alpha-PbO (P4/nmm): calculated and measured properties

### Lattice constant c
| source | value | notes |
|---|---|---|
| PBE+D3(BJ) | 4.991 Å | calculated |
| r2SCAN+rVV10 | 5.011 Å | calculated |
| rVV10 | 6.059 Å | calculated |
| r2SCAN+D3(BJ) | 5.031 Å | calculated |
| rev-vdW-DF2 | 5.039 Å | calculated |
| experiment | 5.022 Å | litharge |
| experiment | 5.023 Å | red, tetragonal, 300 K |

### Direct gap
| source | value | notes |
|---|---|---|
| r2SCAN+rVV10 | 2.60 eV | calculated |
| rev-vdW-DF2 | 2.19 eV | calculated |
| r2SCAN+D3(BJ) | 2.68 eV | calculated |
| GW (G0W0 from r2SCAN) | 2.59 eV | calculated |
| DFT-LDA | 2.14 eV | calculated |
| WC | 2.13 eV | calculated |
| HSE | 3.23 eV | calculated |
| PBE+D3 | 2.11 eV | calculated |
| GW (G0W0 from PBE) | 2.28 eV | calculated |
| r²SCAN | 2.56 eV | calculated |
| TASK | 3.57 eV | calculated |
| PBE0-1/3 | 4.47 eV | calculated |
| B3PW91 | 3.63 eV | calculated |
| GGA-PBEsol | 2.09 eV | calculated |
| experiment | 2.84 eV | smallest direct gap, 300 K, optical absorption |

### Lattice constant a
| source | value | notes |
|---|---|---|
| r2SCAN+rVV10 | 3.979 Å | calculated |
| PBE+D3(BJ) | 4.034 Å | calculated |
| rVV10 | 3.564 Å | calculated |
| rev-vdW-DF2 | 4.033 Å | calculated |
| r2SCAN+D3(BJ) | 3.992 Å | calculated |
| experiment | 3.97 Å | tP4 |

### Volume
| source | value | notes |
|---|---|---|
| HSE06+D3 | 19.12 Å³/atom | calculated |
| vdW-DF-cx | 20.35 Å³/atom | calculated |
| PBEsol+D3(BJ) | 18.39 Å³/atom | calculated |
| r2SCAN+rVV10 | 19.83 Å³/atom | calculated |
| rVV10 | 20.78 Å³/atom | calculated |
| optB86b-vdW | 20.34 Å³/atom | calculated |
| PET-MAD-S 1.6+D3(BJ) (machine-learned potential) | 20.75 Å³/atom | calculated |
| DFT-LDA | 18.89 Å³/atom | calculated |
| vdW-DF2 | 24.15 Å³/atom | calculated |
| PBE+D3(BJ) | 20.25 Å³/atom | calculated |
| PBEsol+D3 | 18.95 Å³/atom | calculated |
| PBE+D3 | 21.17 Å³/atom | calculated |
| MACE-MPA-0+D3(BJ) (machine-learned potential) | 20.93 Å³/atom | calculated |
| vdW-DF-C09 | 19.68 Å³/atom | calculated |
| experiment | 19.83 Å³/atom | 295 K, diffraction |
| experiment | 19.88 Å³/atom | 300 K, diffraction |

### Density
| source | value | notes |
|---|---|---|
| r2SCAN+rVV10 | 9.34 g/cm³ | calculated |
| r2SCAN+D3(BJ) | 9.244 g/cm³ | calculated |
| optB86b-vdW | 9.11 g/cm³ | calculated |
| PBE+D3(BJ) | 9.153 g/cm³ | calculated |
| HSE06+D3 | 9.69 g/cm³ | calculated |
| rVV10 | 9.626 g/cm³ | calculated |
| vdW-DF-cx | 9.34 g/cm³ | calculated |
| rev-vdW-DF2 | 9.046 g/cm³ | calculated |
| experiment | 9.14 g/cm³ | litharge, printed as specific gravity |
| experiment | 9.3 g/cm³ | litharge (tetragonal) |
| experiment | 9350 kg/m³, or 9.35 g/cm³ | red, 298 K |
| experiment | 9.36 g/cm³ | red, 298 K |

### Bulk modulus
| source | value | notes |
|---|---|---|
| optB88-vdW | 28.83 GPa | calculated |
| PET-OMat-S+D3(BJ) (machine-learned potential) | 29.13 GPa | calculated |
| r2SCAN+rVV10 | 23 GPa | calculated |
| DFT-LDA | 33.18 GPa | calculated |
| PBE+D3(BJ) | 29.19 GPa | calculated |
| rev-vdW-DF2 | 27.83 GPa | calculated |
| experiment | 23.1 GPa | powder, high-pressure X-ray diffraction |